TiCoCuAl (Pmmm) by OFR2 → electronic density of states near the Fermi level (within about 0.2 eV) 0.759 states/eV per atom, mean magnitude of the group velocity on the Fermi surface 3.336 10⁵ m/s
ε-InSe (P-6m2) by PET-OMAD-S+D3(BJ) (machine-learned potential) → lowest zone-center optical phonon frequency (negative if imaginary) 24.01 cm⁻¹
MnTiF6 (manganese(II) hexafluorotitanate) (Fm-3m, no. 225), under uniaxial strain of +2% in the [111] direction by r2SCAN (remark: without LO-TO splitting) → ω_max(Γ) 638 cm⁻¹
Mn2FeZn (F-43m, no. 216) by PET-OMat-S (machine-learned potential) → lowest zone-center optical phonon frequency (negative if imaginary) 198.9 cm⁻¹
In2GaAsSb2 (P-4m2) by r2SCAN+SOC → theoretical band-gap energy 0.00 eV
PdSb2 (palladium diantimonide) (Pnnm, no. 58) by r2SCAN → formation energy per atom -0.35 eV per atom
C15 ZrCr2 (Fd-3m, no. 227) by PET-OMAD-S (machine-learned potential) → polycrystalline P-wave velocity 5.288 km s⁻¹, transverse sound velocity v_t of the polycrystalline aggregate 2.016 km s⁻¹, elastic-constant Debye temperature T_D 278.6 K
In6WO12 (R-3, no. 148), (0001) plane strained biaxially by -3% by PET-OMAD-S+D3(BJ) (machine-learned potential) → volume per atom 11.8 Å3/atom [experiment: unstrained In6WO12 (R-3): volume 12.19 Å³/atom (diffraction)]
Sr2K3TlO4 (Cm, no. 8) by r2SCAN+D3(BJ) → effective mass of electrons 1.14 m_0
MoNi5 (Cmmm, no. 65) by r2SCAN → bulk modulus B 239 GPa
Zr2N (I41/amd, no. 141) by LDA → volume per atom 15.7 Å3/atom
LaAgO (P4/nmm, no. 129) by HSE06 → volume per atom 21.7 Å3/atom
TiMo3C2P2 (P3m1, no. 156) by HSE06 → volume per atom 12.3 Å3/atom
Li2PbBr4 (C2/m, no. 12) by PBEsol → effective mass of electrons 0.42 m_0
BaCuGe2 (R-3m, no. 166) by MS2 → formation energy per atom -0.39 eV per atom
B2AsN (P-4m2, no. 115) by HSE06 → theoretical direct band gap 0.653 eV
hexagonal tungsten silicide, under uniaxial strain of +1.6% in the [11-20] direction by N12 → E_strain 3.573 meV atom⁻¹, stress along the uniaxial loading direction (positive for tension) 5.497 GPa
VRuSi (P63/mmc, no. 194) by PBEsol → formation energy per atom -0.54 eV per atom
HfPt2S5Se (P3m1, no. 156) by r2SCAN+D3(BJ) → formation energy per atom -0.91 eV per atom
Sn3Pb (Pm-3m, no. 221) by PET-OMAD-S (machine-learned potential) → formation energy per atom 0.00 eV per atom
YScF6 (Fm-3m) by r2SCAN → volume per atom 18.4 Å3/atom
Sr2SSe (P4/mmm, no. 123), -2.25% biaxial strain parallel to (110), zero out-of-plane strain by optB86b-vdW → theoretical band-gap energy 2.13 eV
CaLaS2 (P4/mmm, no. 123) by PET-OMAD-S (machine-learned potential) → volume per atom 23.5 Å3/atom
In2Ga2PAs3 (R3m) by Hartree-Fock → volume per atom 25.9 Å3/atom